Simulation summary

crystal	symmetry	case	functional	result	lab value
CuMgO2	P4/mmm	-	r²SCAN+U	highest magnetic moment on any atom 0.56 μ_B; magnetisation μ$_{0M}$ 0.00 T; energy of the lowest non-ferromagnetic order relative to the ferromagnetic state -165 meV per magnetic atom	-
Al3CO2	P3	-	r²SCAN+rVV10	V/N 10.4 Å^3/atom	-
Na3AcBi2Se4S2	C2/m	-	DFT-r2SCAN	modulus of rigidity 22 GPa; Young modulus 54 GPa	-
Al2O3	P4/m	-	DFT-r2SCAN	calculated direct gap E$_g$^dir 5.63 eV	Al2O3 (R-3c): band gap = 8.8 eV
AlB$_{24}$Ga$_5$Mo$_{12}$Ta$_6$	P$\bar{6}$2m	-	DFT-r2SCAN	net magnetic moment μ 0.00 μ_B/atom	-
MnScThO5	Pc	-	r²SCAN+U	calculated bandgap 0.74 eV	-
NiTeO3	Pnma	-	DFT-r2SCAN	V/N 11.6 Å^3/atom	-
Br$_{32}$Cd$_{17}$	R$\bar{3}$m	-	DFT-HSE06	calculated direct gap E$_g$^dir 1.83 eV	-
chalcopyrite magnesium germanium diarsenide	-	light: sun, lifetime: 1, gap: HSE06, bands: semilocal	AMSET (on r²SCAN's bands)	electron mobility μ$_n$ in the solar cell 2137.6 cm² V⁻¹ s⁻¹; hole mobility μ$_p$ in the solar cell 363.0 cm² V⁻¹ s⁻¹	-
CaO$_6$Ti$_2$Y	P2$_1$	-	r²SCAN+U	V/N 11.4 Å^3/atom	-
As$_4$CoFe$_3$Li$_4$	P$\bar{4}$2m	-	DFT-r2SCAN	V/N 16.4 Å^3/atom	-
Bi$_3$CoRh	Cmmm	-	r²SCAN+rVV10	ΔH$_f$ 0.04 eV/atom	-